1. HfNbAg (P4/nmm, #129): r²SCAN ωp 4.94 eV, root-mean-square Fermi velocity 4.77 ×10⁵ m/s, λ × ρ0 9.99 ×10⁻¹⁶ Ω m², lowest Drude plasma frequency 3.81 eV, maximum Drude plasma frequency 5.42 eV, figure of merit ρλ along the optimal transport axis 8.14 ×10⁻¹⁶ Ω m²
2. Y2MgCo2 (Immm, #71): r²SCAN mean Bader charge on yttrium atoms 1.42 e, mean Bader charge on magnesium atoms 1.24 e, mean Bader charge on cobalt atoms -2.04 e
3. K3TbSi2O7 (P63/mcm): r²SCAN (remark: 4f levels left out) energy above the hull (EAH) 0.0 meV/atom, crystal density 3.63 g/cm^3
4. Rb2GdTbTe4 (P-3m1, #164): r2SCAN+rVV10 shifted to the HSE06 gap refractive index perpendicular to the c axis at 589 nm 2.91, refractive index n in the crystallographic c direction at λ = 589 nm 2.63
5. W3CrB4 (Imm2, #44): r²SCAN G-modulus 219 GPa, E 537 GPa, Poisson coefficient 0.23, crystal density 13.5 g/cm^3, inverse volume compressibility 326 GPa, elastic anisotropy index Aᵁ 0.10
6. Li2B24C (P-4n2, #118): r²SCAN optical dielectric constant (real part, 633 nm) 3.5, absorptive part ε2 of the complex permittivity for 633 nm light 2.6
7. Ag2TcBr6 (R-3, #148): r2SCAN+rVV10 net magnetic moment μ 0.00 Bohr magnetons per atom
8. Ti2WIn (P4/mmm, #123): r²SCAN average interband contribution to Im(ε) in the 800–2500 nm range 24
9. Ag2CuSiSe4 (I-4, #82): r²SCAN G-modulus 12.8 GPa, E 35.8 GPa, Poisson coefficient 0.40, crystal density 5.54 g/cm^3, inverse volume compressibility 60.6 GPa, elastic anisotropy index Aᵁ 1.4
10. Na2U3S8 (C2/m, #12): r2SCAN+rVV10 average Bader volume of Na 10.4 Å³, average Bader volume of U 18.9 Å³, average Bader volume of S 34.1 Å³
11. Ca6N3HI2 (P-3m1): r²SCAN splitting of the top two valence bands 0.00 eV
12. K2Gd4Cu4S9 (C2/m, #12): r²SCAN CBM effective mass 0.84 m_e
13. Ba7Cr(BO3)6 (P-1): r2SCAN+U E_form -2.99 eV atom⁻¹
14. Dy3FeGaSe7 (P63): r²SCAN CBM effective mass 5.70 m_e
15. BaCu9Si4 (I4/mcm, #140): r²SCAN principal EFG component Vzz at the Ba site -1.88 ×10²¹ V/m², η of the EFG at Ba 0.00, abs(CQ) for Ba 10.7 MHz, highest Ba NQR frequency 5.35 MHz, principal EFG component Vzz at the Si site 1.70 ×10²¹ V/m², η of the EFG at Si 0.65
16. Ca3Tl2Pb (Cmmm, #65): r²SCAN Im ε_inter at ħω = 3 eV 7.6, Im ε_inter at ħω = 5 eV 5.7
17. K2BaCeS4 (Imma): r2SCAN+rVV10 splitting of the top two valence bands 0.08 eV
18. EuAcCl4 (C2/c): r2SCAN+rVV10 V/N 28.4 Å3/atom
19. ScZr3 (Pmmn, #59): r²SCAN Sc 3d orbital occupancy per atom 1.8, occupied Sc 3d band centre relative to EF -1.17 eV, Zr 4d orbital occupancy per atom 3.1, occupied Zr 4d band centre relative to EF -1.26 eV
20. Sn2GeF6 (P-1, #2): r²SCAN V/N 17.7 Å3/atom
21. ZnNiMoO(PO4)2 (Pnma, #62): r2SCAN+U CBM effective mass 16.00 m_e
22. Pd3Ag2Al (Cmmm, #65): r²SCAN mean Bader charge on palladium atoms -0.66 e, mean Bader charge on silver atoms 0.05 e, mean Bader charge on aluminum atoms 1.88 e
23. EuNi2PH (Cmcm, #63): r²SCAN E_form -0.76 eV atom⁻¹
24. Sr3Ce2UAs6 (C2/m, #12): r2SCAN+rVV10 DOS at EF with SOC 0.90 per eV per atom
25. cubic SrF2 (Fm-3m): r²SCAN splitting of the top two valence bands 0.00 eV
26. MgRuRh6 (P4/mmm, #123): r²SCAN spectral position of the reflectivity minimum 420 nm, reflectance at the dip minimum 73 %
27. C11H11FO2 (P21): r2SCAN+rVV10 energy above the hull (EAH) 254 meV/atom, energy of cohesion 4.91 eV atom⁻¹, crystal density 1.52 g/cm^3
28. α-copper(II) molybdate: r²SCAN V/N 14.4 Å3/atom; vs experiment: volume = 12.68 Å³/atom (diffraction)
29. In4I3Cl (Cmmm, #65): r2SCAN+rVV10 V/N 38.3 Å3/atom
30. Sc5RuRh4 (P4/mmm, #123): r²SCAN (remark: metallic, and in good metals electrons carry most of the heat) Pugh's ratio B/G 2.26, longitudinal sound velocity 5.69 km/s, transverse wave speed cT 3.00 km/s, average acoustic velocity 3.35 km/s, Debye temp. 393 K, minimum lattice thermal conductivity 1.0 W/m-K
31. DyCu2Si2 (I4/mmm): r²SCAN bulk modulus 127 GPa
32. Sr2MgRh4P3 (P-4m2): r²SCAN calculated VBM–CBM gap 0.00 eV